Simulation summary

formula	symmetry	system	functional	remark	result	experimental value
Hf3ScN	Pm-3m	-	r²SCAN	-	G 70 GPa; Young's modulus E 180 GPa	-
SnMg3Cs2P4	P-3m1	-	r2SCAN+rVV10	-	calculated energy band gap 0.91 eV	-
AgNi2Nd2	Cmmm	-	r²SCAN	4f moments left out	magnetic moment 0.00 μB per atom	-
ZrTi2N	P63/mmc	-	r²SCAN	-	D_calc 5.55 g/cm^3; E_hull (compound itself excluded from the hull) 113 meV per atom; cohesive energy per atom 5.95 eV per atom; total DOS at the Fermi energy 1.06 per eV per atom	-
SnGaO2	R-3m	-	r²SCAN	-	D_calc 6.90 g/cm^3; E_hull (compound itself excluded from the hull) 131 meV per atom; cohesive energy per atom 4.47 eV per atom; total DOS at the Fermi energy 0.10 per eV per atom	-
Bi2ZnCa	P4/nmm	(101) facet	r²SCAN	-	surface energy γ 0.39 J/m2	-
MoN2	Fd-3m	-	r²SCAN	-	D_calc 2.71 g/cm^3; E_hull (compound itself excluded from the hull) 326 meV per atom; cohesive energy per atom 5.18 eV per atom	-
Sn3TeSe2	P-3m1	-	rev-vdW-DF2	-	magnetic moment 0.00 μB per atom	-
TiBaSi3O9	P-6c2	neutral vacant O site	r²SCAN	-	ΔM_tot per vacancy 0.00 Bohr magnetons	-
HgIn2Te	R-3m	-	r2SCAN+rVV10	-	magnetic moment 0.00 μB per atom	-
V24ZnSr11O72	Pm	-	r²SCAN	-	cell volume per atom 12.4 Å³/atom	-
Nd5CSe4	I4/m	-	r2SCAN+rVV10	-	formation enthalpy -1.80 eV per atom	-
PtN2	Pa-3	Cu-on-Pt substitution	the study of a defect (r2SCAN, against HSE06's band edges)	-	ΔH_f of the defect at E_F = E_VBM + E_g/2 in its most favorable growth limit 1.96 eV	-
L21 SnFeRu2	-	-	r²SCAN	-	largest local moment 3.35 Bohr magnetons; spontaneous magnetization 0.86 T; unsigned degree of spin polarisation at E_F 8 %; magnetic energy difference ΔE = E_other − E_FM (lowest-energy other order) 133 meV per magnetic atom	ordered moment = 3.16 μB (for Fe, 15 K, neutron powder diffraction), saturation moment per atom = 0.825 μB (Heusler, 77 K, in a field of 7 kOe)
SnNiSc	Pnma	(201) facet, spin-paired calculation	r²SCAN	-	surface energy γ 1.35 J/m2	-
NbTiB2	Amm2	(001) facet	RPBE	on the Nb side of (001), next to Nb	DFT-RPBE NH3 dissociation barrier relative to the adsorbed molecule 0.61 eV; transition-state energy E_TS for dissociative adsorption of NH3 with the RPBE functional -0.1 eV; RPBE energy of NH3 fragments coadsorbed on neighboring sites -1.86 eV	-
Ga5NiDy	P4/mmm	-	r²SCAN	4f moments left out	magnetic moment 0.00 μB per atom	-
kesterite-type SnZnCu2S4	-	-	HSE06	-	calculated energy band gap 1.31 eV	-
NaAcS2	I41/amd	-	r²SCAN	-	bulk modulus B_0 41 GPa	-
MnNi18O20	I4/mmm	(101) facet	r2SCAN+U	may be polar	surface energy γ 2.14 J/m2	-
C14 Laves phase Zn2Mg	-	(10-10) facet	RPBE	on (10−10), O next to Mg, H to Zn	RPBE energy barrier for dissociative chemisorption of H2O(g) 0.14 eV; DFT-RPBE H2O dissociation barrier relative to the adsorbed molecule 0.63 eV; transition-state energy E_TS for dissociative adsorption of H2O with the RPBE functional 0.14 eV; RPBE energy of H2O fragments coadsorbed on neighboring sites -1.14 eV	-
RhSb	Pnma	(101) facet	r²SCAN	-	E_vac − E_F 4.84 eV	-
TiS3	P21/m	(001) surface	r2SCAN+rVV10	-	surface energy γ 0.18 J/m2	-
AlGa2AsTe3	Cm	-	HSE06	-	calculated smallest direct gap 0.75 eV; bandgap calculated with spin–orbit coupling (SOC) 0.65 eV	-